{"formula": "magnesium molybdenum oxide MgMo2O7", "sg": "C2/c, #15", "xc": "r2SCAN+U", "calculated VBM–CBM gap [eV]": 4.16}
{"formula": "PbBi2S4", "sg": "Pnma", "xc": "DFT-HSE06", "calculated VBM–CBM gap [eV]": 1.55}
{"formula": "TiSn3O8", "sg": "Immm", "xc": "DD-RSH-CAM with spin-orbit coupling", "calculated VBM–CBM gap [eV]": 4.89}
{"formula": "BeNH", "sg": "Pmn21", "xc": "DFT-HSE06", "calculated VBM–CBM gap [eV]": 5.24}
{"formula": "magnesium hafnium nitride Mg5Hf9N14", "sg": "C2/m, #12", "xc": "DFT-r2SCAN", "calculated VBM–CBM gap [eV]": 0.00}
{"formula": "Mg2Hg2Te3I2", "sg": "I-4m2, #119", "xc": "DFT-HSE06", "calculated VBM–CBM gap [eV]": 1.55}
{"formula": "CuHgZnGaSeS3", "sg": "P1", "xc": "DFT-r2SCAN", "calculated VBM–CBM gap [eV]": 0.67}
{"formula": "lithium magnesium niobium oxide Li2MgNb4O8", "sg": "P2/m, #10", "xc": "DD-r2SCANH with spin-orbit coupling", "calculated VBM–CBM gap [eV]": 2.39}
{"formula": "cobalt phosphide Co17P8", "sg": "Fm-3m, #225", "xc": "DFT-r2SCAN", "calculated VBM–CBM gap [eV]": 0.00}
{"formula": "Ta3C2N", "sg": "P63/mmc", "xc": "DFT-r2SCAN", "calculated VBM–CBM gap [eV]": 0.00}
{"formula": "chalcopyrite CuBS2", "xc": "DD-r2SCANH with spin-orbit coupling", "calculated VBM–CBM gap [eV]": 2.82, "lab value": "optical gap 3.61 eV (at an unstated temperature, by diffuse reflectance, on a powder)"}
{"formula": "Co7Pt6 intermetallic", "sg": "R-3m, #166", "xc": "DFT-r2SCAN", "calculated VBM–CBM gap [eV]": 0.00}